formula  space group  method  remark  result  lab value
Co  Fm-3m  DFT (r2SCAN)  -  maximum on-site magnetic moment 1.95 μ_B; net magnetization 1.98 T; Fermi-level spin polarization magnitude 59 %; E(lowest non-FM order) − E(FM) 267 meV per magnetic atom  saturation magnetisation 1.759 T (γ); Co (cubic close-packed (fcc), nanocrystalline, Fm-3m): ordered moment 1.8 μB (film, 21.6 nm, for Co, 300 K, SQUID magnetometry)
Ga₂V₃O₈  R-3m  r2SCAN+rVV10  the magnetic order is undecided  maximum on-site magnetic moment 1.29 μ_B; net magnetization 0.00 T; E(lowest non-FM order) − E(FM) -67 meV per magnetic atom  -
NaSrMnH6  F-43m  DFT (r2SCAN)  -  maximum on-site magnetic moment 1.54 μ_B; net magnetization 0.00 T; E(lowest non-FM order) − E(FM) -3 meV per magnetic atom  -
Sc₄SiS₂  R-3m  r2SCAN+rVV10  -  maximum on-site magnetic moment 0.34 μ_B; net magnetization 0.12 T; Fermi-level spin polarization magnitude 1 %; E(lowest non-FM order) − E(FM) 6 meV per magnetic atom  -
spinel MgCr₂O₄  -  DFT (r2SCAN)  -  maximum on-site magnetic moment 2.41 μ_B; net magnetization 0.00 T; E(lowest non-FM order) − E(FM) -38 meV per magnetic atom  ordered moment 2.63 μB (for Cr, 4.2 K)
Cu₈Al₇NbO₁₆  R-3m  B3LYP  -  maximum on-site magnetic moment 0.91 μ_B; net magnetization 0.00 T; E(lowest non-FM order) − E(FM) -24 meV per magnetic atom  -
MgNi₄O₈  R-3m  r2SCAN+U  -  maximum on-site magnetic moment 1.71 μ_B; net magnetization 0.00 T; E(lowest non-FM order) − E(FM) -4 meV per magnetic atom  -
MnCo₅Al₂  P4/mmm  DFT (r2SCAN)  -  maximum on-site magnetic moment 3.22 μ_B; net magnetization 1.27 T; Fermi-level spin polarization magnitude 75 %; E(lowest non-FM order) − E(FM) 123 meV per magnetic atom  -
MnGa₂  P-1  DFT (r2SCAN)  -  maximum on-site magnetic moment 3.50 μ_B; net magnetization 0.00 T; Fermi-level spin polarization magnitude 0.00 %; E(lowest non-FM order) − E(FM) -178 meV per magnetic atom  -
Cr11Si24Sb  F222  r2SCANh  -  maximum on-site magnetic moment 0.68 μ_B; net magnetization 0.03 T  -
Na₃CuF₆  R-3  r2SCAN+U+rVV10  the magnetic order is undecided  maximum on-site magnetic moment 1.24 μ_B; net magnetization 0.00 T; E(lowest non-FM order) − E(FM) 0.0 meV per magnetic atom  -
Mn₃FeSi₄  R3  DFT (r2SCAN)  -  maximum on-site magnetic moment 2.11 μ_B; net magnetization 0.91 T; Fermi-level spin polarization magnitude 53 %; E(lowest non-FM order) − E(FM) 55 meV per magnetic atom  -
NiCo₃O₈  R-3m  r2SCAN+U+rVV10  -  maximum on-site magnetic moment 1.04 μ_B; net magnetization 0.00 T; E(lowest non-FM order) − E(FM) -13 meV per magnetic atom  -
Sc₂NiIr₅B₂  P4/mbm  DFT (r2SCAN)  -  maximum on-site magnetic moment 1.03 μ_B; net magnetization 0.00 T; Fermi-level spin polarization magnitude 0.00 %; E(lowest non-FM order) − E(FM) -17 meV per magnetic atom  -
ErNb₂Fe₉  R-3m  DFT (r2SCAN)  4f moments left out  maximum on-site magnetic moment 2.67 μ_B; net magnetization 1.27 T; Fermi-level spin polarization magnitude 11 %; E(lowest non-FM order) − E(FM) 34 meV per magnetic atom  -
NiNb₂O₆  P4₂/mnm  r2SCAN+U  -  maximum on-site magnetic moment 1.70 μ_B; net magnetization 0.00 T; E(lowest non-FM order) − E(FM) -4 meV per magnetic atom  -